Computed values

| Crystal | Symmetry | System | Functional | Remark | Result | experimental value |
|---|---|---|---|---|---|---|
| trigonal Cu3NiCo2 | P3m1 | - | DFT (PBEsol) | - | formation energy 0.09 eV per atom | - |
| orthorhombic SnAg5Sc6 | Immm | - | MACE-MPA-0 (machine-learned potential) | - | bulk modulus 68 GPa | - |
| monoclinic SiS2 | P2_1/c | Zn dopant on a Si site (Zn_Si), 1 of 12 replaced | r2SCAN+rVV10 | - | computed widest gap near the Fermi level 2.913 eV; computed gap between filled and empty levels 0.044 eV | - |
| monoclinic AlBa2LiS4 | P2_1/m | P dopant on a S site (P_S) (site 1 of 3), 1 of 16 replaced | DFT (PBEsol) | - | substitution energy 2.94 eV | - |
| monoclinic Na2HOBr | P2_1/m | (010)-oriented surface, 3.7 Å thick film | HISS+SOC | - | ionization potential 7.42 eV | - |
| Pt4Pd5Zn | Pmmm | (110) surface, 6.7 Å film | HSE06 hybrid DFT | - | computed band gap 0.00 eV | - |
| tetragonal MoCu2Se4 | I-42m | neutral Cu vacancy defect (Vac_Cu), 35-atom supercell, referenced to the pure elements | PET-OMat-S (machine-learned potential) | doubtful: it includes the strain energy of another functional's geometry | formation energy 0.94 eV | - |
| PtTa | - | (110)-oriented slab, t_film ≈ 9 Å, surface ∥ parent {11-22}_hex, Ni replacing the outermost Pt | HSE06 hybrid DFT | - | computed band gap 0.00 eV | - |
| tetragonal Rh4ScLa2P3 | P-4m2 | neutral native La interstitial (La_i), 30-atom supercell, referenced to the pure elements | mBEEF | doubtful: it includes the strain energy of another functional's geometry | formation energy 3.93 eV | - |
| orthorhombic AgSrBa2 | Pnma | (010)-oriented surface, 16.6 Å thick film | HSE06 hybrid DFT | - | work function 2.28 eV | - |
| rhombohedral NiPd5 | R32 | (10-10)-oriented surface, 5.4 Å thick film | HSE06 hybrid DFT | - | work function 4.78 eV | - |
| trigonal Ti3ZrC2S2 | P3m1 | - | r2SCAN meta-GGA | - | lowest optical phonon at the zone centre (negative if imaginary) 130.9 cm⁻¹ | - |
| monoclinic Ga2AgSc2 | C2/m | (010)-oriented surface, 8.5 Å thick film | DFT (PBEsol) | - | density of states within about 0.2 eV of the Fermi level 0.884 states/eV per atom | - |
| rhombohedral Al4C3 | R-3m | Cu substituting for Al (site 2 of 2), 1 in 16 | r2SCAN meta-GGA | doubtful: the moment doesn't fit the electron count, so bands are partly filled on this k-mesh | net spin moment of the cell 0.684 μB; largest spin moment on one atom 0.141 μB | - |
| pyrite-type PdN2 | Pa-3 | As dopant on a Pd site (As_Pd), 1 of 16 replaced | r2SCAN meta-GGA | - | lattice constant a 4.987 Å; mean distance from the doped site to its 6 nearest neighbours 2.216 Å; change in volume per atom -1.723 % | - |
| rhombohedral In4AuNi2 | R-3m | (10-11)-oriented surface, 3.6 Å thick film | HSE12s | - | work function 3.97 eV | - |
| orthorhombic NaIO3 | Pnma | (100)-oriented surface, 6.4 Å thick film | DFT (PBEsol) | - | ionization potential 7.02 eV | - |
| LaYMo2O8 | I-4m2 | - | r2SCAN+rVV10 | - | formation energy -2.81 eV per atom | - |
| alpha-NiMoO4 | C2/m | Pt substituting for Mo (site 1 of 2), 1 in 4 | r2SCAN meta-GGA | - | lattice constant a 9.472 Å; lattice constant b 8.683 Å; lattice constant c 7.721 Å; mean distance from the doped site to its 4 nearest neighbours 1.932 Å; change in volume per atom -0.692 % | - |
| hexagonal Ti4SiC2Sb | P-6m2 | - | DFT (PBEsol) | - | bulk modulus 162 GPa | - |
| tetragonal ZnTe | P4_2/mnm | (100)-oriented surface, 11.1 Å thick film | PET-MAD-S 1.6 (machine-learned potential) | - | surface energy 0.21 J/m² | ZnTe (F-43m): surface energy 0.56 J/m² ((110) face, fracture energy, fracture experiments) |
| Ga2Al3N5 | R3m | neutral N vacancy (site 3 of 5), 40-atom cell | r2SCAN meta-GGA | - | computed widest gap near the Fermi level 2.023 eV; computed gap between filled and empty levels 0.000 eV | Al0.6Ga0.4N (alloy, wurtzite, P63mc): band gap 4.72 eV (film, 295 K, optical transmission) |
| rhombohedral SnPbSe2 | R-3m | (11-20)-oriented surface, 8.5 Å thick film | HISS | doubtful: it includes the strain energy of another functional's geometry | surface energy 0.18 J/m² | - |
| Ta2S3 | P21/m | - | r2SCAN meta-GGA | - | volume 17.8 Å³ per atom | - |
| NbMo3S3Se5 | Cm | Bi substituting for S (next to 2 Mo and 1 Nb), 1 in 6 | rVV10 | doubtful: it relaxed to a cell whose proportions differ from the given one's by over 8% | density of states within about 0.4 eV of the Fermi level 0.303 states/eV per atom | - |
| AlB2-type ZrB2 | - | vanadium dopant on a Zr site, 1 of 8 replaced | PBEsol+DMFT | - | largest lasting moment of a d shell in the paramagnet 0.395 μB; largest instantaneous moment of a d shell 1.835 μB | - |
| monoclinic MoCsO3 | P2_1/m | - | HSE06 hybrid DFT | - | net magnetic moment 0.20 μB per atom | - |
| trigonal Al2GdSi2 | P-3m1 | - | HSE06 hybrid DFT | - | density of states within about 0.4 eV of the Fermi level 0.266 states/eV per atom; spin polarisation near the Fermi level 9.43 %; largest spin moment on one atom 7.145 μB | - |
| orthorhombic Ag3W5 | Immm | (100)-oriented surface, 6.7 Å thick film | r2SCAN meta-GGA | doubtful: the cells may differ in a second way, such as a distortion that only some of them made, so their differences needn't come from the stated change | surface energy 1.89 J/m² | - |
| WCo8 | I4/mmm | (001) surface, 3.5 Å film | HSE06 hybrid DFT | doubtful: it includes the strain energy of another functional's geometry | surface energy 2.11 J/m² | - |
| monoclinic PtSSe | Pm | freestanding sheet, 2 ML | r2SCAN+D3(BJ) | - | cleavage energy 0.46 J/m² | - |
| triclinic CuAg2AsO4 | P1 | Hg dopant on an Ag site (Hg_Ag) (8-fold site), 1 of 10 replaced | DFT (PBEsol) | doubtful: the moment doesn't fit the electron count, so bands are partly filled on this k-mesh | net spin moment of the cell 0.834 μB; largest spin moment on one atom 0.181 μB | - |